Simulation summary

Q: What does HSE06@PBE give for Hg$_2$B$_2$O$_5$ (space group P-1)?
A: The calculated bandgap is 4.15 eV.

Q: What does MACE-MPA-0 (machine-learned potential) give for BaAl2HfO6 (space group R32)?
A: The lowest zone-center optical phonon frequency (negative if imaginary) is -230.4 cm-1.

Task: estimate the PBE result for La$_2$Ni$_3$Si$_6$ (space group Cmcm).
Answer: calculated E$_{CBM}$ − E$_{VBM}$ over the mesh k-points only (may exceed the true E$_g$, taken as 0 if below 0.1 eV) 0.00 eV

Task: estimate the LDA result for CrGa$_4$ (space group C2/m) (+1% biaxial strain in the (001) plane).
Answer: magnetic moment per atom 0.00 μ_B/atom

Task: estimate the PET-OMAD-S (machine-learned potential) result for Zn$_3$S$_2$Se (space group P3m1).
Answer: formation enthalpy -0.77 eV per atom

Task: estimate the PBE+U result for Tl3V5O14 (space group P31m).
Answer: formation enthalpy -2.13 eV per atom

Q: What does PBE give for Zn$_2$SnSiO$_6$ (space group R3) (+2% biaxial strain in the (0001) plane)?
A: The effective mass of electrons is 0.22 mₑ.

Q: What does PET-OMat-S+D3(BJ) (machine-learned potential) give for a sheet of SnSSe?
A: The mean in-plane stiffness (2D Young's modulus) is 60.37 N/m.

Q: What does HSE06 give for a sheet of GeSb2Te4?
A: The calculated smallest valence-to-conduction band gap at the same k-point is 1.112 eV.

Q: What does PBE give for Cd$_2$HgTe$_3$ (space group Imm2)?
A: The K$_0$ is 35 GPa.

Task: estimate the PBE result for rock-salt HgS (space group Fm-3m).
Answer: lattice parameter a 5.576 angstrom, density ρ 8.914 g/cc, mean nearest-neighbour distance 2.788 angstrom, shortest Hg nearest-neighbour distance 2.788 angstrom and first-shell Hg bond distance (max.) 2.788 angstrom
In experiments on HgS (cinnabar, P3121), the density is 8.187 g/cm³ (298 K, X-ray density).

Q: What does PET-MAD-S 1.6 (machine-learned potential) give for AlTaO$_4$ (space group Cmc2$_1$) (remark: doubtful: it relaxed to a cell whose proportions differ from the given one's by over 8%)?
A: The V/N is 11.2 Å^3/atom.
In the lab, AlTaO4 (C2/m) shows a volume of 11.73 Å³/atom (diffraction).

Q: What does r2SCAN give for defect chalcopyrite ZnIn$_2$Se$_4$ (+2.25% biaxial strain in the (001) plane)?
A: The lowest zone-center optical phonon frequency (negative if imaginary) is 68.45 cm-1, the direction-averaged optical dielectric constant is 6.674 and the mean long-wavelength refractive index is 2.583.
Experiment gives ZnIn2Se4 (I-4) an electronic permittivity of 6.84 (film, nanostructure, transmittance and reflectance).

Task: estimate the r2SCAN result for TaVSe$_5$ (space group I4mm) (at 4 GPa).
Answer: electronic density of states near the Fermi level (within about 0.2 eV) 0.579 states/eV per atom

Q: What does PBE+D3(BJ) give for Sr$_2$FeO$_2$Br$_2$ (space group I4/mmm)?
A: The magnetic moment per atom is 0.51 μ_B/atom.

Q: What does PET-OMAD-S (machine-learned potential) give for Cu$_3$Zn$_2$ (space group R-3m) (+4.5% biaxial strain in the (0001) plane)?
A: The V/N is 12.9 Å^3/atom.